First-principles data

Calculations on rhombohedral Ca₂STe in R3̄m with GGA-PBEsol (remark: without LO-TO splitting) yield a highest zone-center phonon of 247 cm⁻¹.
With GGA-PBEsol, we obtain for cubic RhNi₃Si₈ in Pm3̄m a transverse speed of sound in a polycrystal of 3.510 km/s and an elastic Debye temperature of 493.0 K.
Calculations on Nb2Pd in I4/mcm (-1.6% biaxial strain in the (001) plane) with optB86b-vdW yield a density of states within about 0.2 eV of the Fermi level of 1.127 states/eV per atom, an energy relative to the unstrained cell of 10.66 meV/atom and a mean in-plane stress, positive in tension of -6.122 GPa.
With Stillinger-Weber (force field), we obtain for monoclinic CdZnHgSe₃ in Cc a shear modulus (Hill average) of 25.76 GPa, a Young's modulus (Hill average) of 67.15 GPa, a highest zone-centre vibration of the computed cell of 309.9 cm⁻¹, an energy of mixing from HgZn2Se3 and HgCd2Se3 in the Cc structure of 3.855 meV/atom, a Poisson's ratio (Hill average) of 0.303 and a longitudinal speed of sound in a polycrystal of 3.740 km/s.
Calculations on β-Ni₄Mo (under biaxial strain of -1.5% in the (001) plane) with r2SCAN meta-GGA (remark: without LO-TO splitting) yield a highest zone-center phonon of 273 cm⁻¹.
Calculations on tetragonal Ag₂Au₂La in I4/mmm with PET-OMat-S (machine-learned potential) (remark: without LO-TO splitting) yield a highest zone-center phonon of 141 cm⁻¹.
With GGA-PBEsol, we obtain for rhombohedral FeLiF₆ in R3̄ a formation energy of -2.13 eV per atom.
With HSE06 hybrid DFT, we obtain for trigonal SnHfSe₃Te in P3m1 a density of states within about 0.2 eV of the Fermi level of 0.057 states/eV per atom.
Calculations on KCa2InI6 in R3 with GGA-PBEsol (remark: doubtful) yield a hole mass (harmonic mean over directions) of 7.981 m_e.
Calculations on Ba2ZnCdSn2 in C2/m with HISS (remark: doubtful: the cell and its end members may not have kept one structure) yield an energy of mixing from BaZnSn and BaCdSn in the P63/mmc structure of 4.433 meV/atom.
Calculations on tetragonal Ta₂SrBaN₂Se₄ in I4mm with HISS yield a computed band gap of 1.03 eV.
Calculations on hexagonal Al₂Cd₃La in P6/mmm with rev-vdW-DF2 yield a density of states within about 0.2 eV of the Fermi level of 0.544 states/eV per atom, a shear modulus (Hill average) of 25.57 GPa, a Young's modulus (Hill average) of 66.90 GPa, an elastic constant C11 of 89.38 GPa, an elastic constant C12 of 43.16 GPa and an elastic constant C13 of 38.11 GPa.
Calculations on tetragonal InLaLi₂O₄ in I4̄2m with r2SCAN+D3(BJ)-ATM yield a static dielectric constant of 14.5.
Calculations on tetragonal HfTe₄ in P4/mcc with PET-OMAD-S (machine-learned potential) yield a bulk modulus of 33 GPa.
With GGA-PBEsol, we obtain for KMoCl6 in R-3 (remark: without LO-TO splitting) a highest zone-center phonon of 359 cm⁻¹.
With HSE06 hybrid DFT, we obtain for HfV3Si2C6 in P3m1 a volume of 11.6 Å³ per atom.
With PET-OMAD-S (machine-learned potential), we obtain for tetragonal B₂NP in P4̄m2 (remark: without LO-TO splitting) a highest zone-center phonon of 910 cm⁻¹.
With BEEF-vdW, we obtain for BiSbV2O8 in P2 (+4.5% biaxial strain in the (100) plane) a computed band gap of 2.42 eV.
Calculations on hexagonal LaBa in P6̄m2 with r2SCAN meta-GGA yield a formation energy of 0.22 eV per atom.
Calculations on orthorhombic Ga₂In₃P₄As in Imm2 (under biaxial strain of -1% in the (001) plane) with r2SCAN+rVV10 yield a computed band gap of 1.04 eV.
With PBE0, we obtain for rhombohedral CeAg₂CsCl₆ in R3 a volume of 30.4 Å³ per atom.
With optB88-vdW, we obtain for tetragonal Ba₂HFBr₂ in P4̄m2 a hole mass (harmonic mean over directions) of 1.843 m_e, a shear modulus (Hill average) of 19.15 GPa, a Young's modulus (Hill average) of 49.61 GPa, an elastic constant C11 of 68.03 GPa and an elastic constant C12 of 25.71 GPa.
With r2SCAN+SOC, we obtain for orthorhombic Ni₂Nb₃Ta in Amm2 (under biaxial strain of -1.6% in the (100) plane) a density of states within about 0.2 eV of the Fermi level of 0.807 states/eV per atom, an energy relative to the unstrained cell of 3.860 meV/atom and a mean in-plane stress, positive in tension of -2.228 GPa.
Calculations on NbRuIrCo in Pmmm (+1.6% biaxial strain in the (001) plane) with HSE06 hybrid DFT yield a computed band gap of 0.00 eV.
With mBEEF, we obtain for tetragonal GaCuTe₂ in P4̄m2 a volume of 27.0 Å³ per atom.
Calculations on tetragonal MoNb₄ in I4/m (under biaxial strain of +1% in the (001) plane) with GGA-PBEsol yield a lowest optical phonon at the zone centre (negative if imaginary) of 165.9 cm⁻¹.
Calculations on monoclinic BiAl₂SbTe₄ in P2/m (P = 2 GPa) with MACE-MPA-0 (machine-learned potential) (remark: doubtful: it relaxed to a cell whose proportions differ from the given one's by over 8%) yield a volume of 27.3 Å³ per atom.
With HSE06 hybrid DFT, we obtain for Pb4Cd2S3Se3 in C2/m a mean distance from the Cd site to its 6 nearest neighbours of 2.860 Å.
Experimentally, MgSiP2 (chalcopyrite, I-42d) has a band gap of 2.03 eV (298 K, pseudodirect, E perpendicular to c, photoconductivity). With GLLB-SC, we obtain for orthorhombic MgSiP₂ in Pna2₁ a computed smallest direct gap of 3.324 eV.
With r2SCAN meta-GGA, we obtain for cubic TiLi₃NaS₄ in P4̄3m a volume of 22.9 Å³ per atom.
As measured, unstrained SrO2 (I4/mmm) has a volume of 13.76 Å³/atom (diffraction). Calculations on orthorhombic SrO₂ in Cmcm (ε_[100] = -3%, uniaxial) with GAM yield a volume of 17.8 Å³ per atom.
Calculations on trigonal MoTaS₃Te in P3m1 (under biaxial strain of +2% in the (0001) plane) with r2SCAN+D3(BJ) yield a lowest optical phonon at the zone centre (negative if imaginary) of 24.39 cm⁻¹.